r²SCAN gives Al5 Cu5 Pr2 (Pmmm) a formation energy of -0.36 eV per atom.

Boltzmann equation in r²SCAN predicts that AcBi (Fm-3m) (temperature: 300) (remark: without scattering by electrons; metallic, and in good metals electrons carry most of the heat; the lattice part leaves out scattering by electrons, so may be too high) has a mean lattice thermal conductivity in r2SCAN at 300 K of 11.7 W/(m K) and a lattice thermal conductivity in its worst direction at 300 K by the Boltzmann equation in r2SCAN of 11.70 W/(m K).

r²SCAN gives the (321) face of Ge1 Ni6 Pr12 (Im-3) (NM calculation) (remark: perhaps lowered by a distortion) a surface energy of 0.91 J/m².

Boltzmann equation in r²SCAN+rVV10 gives tetradymite (Bi2Te2S) (R-3m) a share of the lattice thermal conductivity that is tunnelling between modes at 300 K by the Boltzmann equation in r2SCAN of 5.00 %, a ratio of the best direction's lattice thermal conductivity to the worst's at 300 K by the Boltzmann equation in r2SCAN of 3.46, a lattice thermal conductivity in r2SCAN with dispersion forces at 300 K in the worst direction of 0.79 W/(m K), a mean width of the phonons, as a share of their frequency, in r2SCAN with dispersion forces at 300 K of 2.9 % and a mean lattice thermal conductivity at 300 K by the Boltzmann equation in r2SCAN of 2.07 W/(m K).

Boltzmann equation in r²SCAN predicts that Y3In5O12 (Ia-3d) (temperature: 600) has a mean width of the phonons, as a share of their frequency, at 600 K by the Boltzmann equation in r2SCAN of 10.70 %.

r²SCAN+rVV10 predicts that the (010) face of K2 S5 Sn2 (C2/c) has a surface energy of 0.32 J/m².

HSE06 predicts that Bi2 Cs2 O5 (Imma) has a volume of 18.8 Å³ per atom.

HSE06 predicts that Ga1 O6 Sb1 Sr2 (R-3) has a calculated band gap of 3.36 eV. In the lab, Ga1 O6 Sb1 Sr2 (I4/m) shows a band gap of 3.52 eV (powder, 295 K, diffuse reflectance).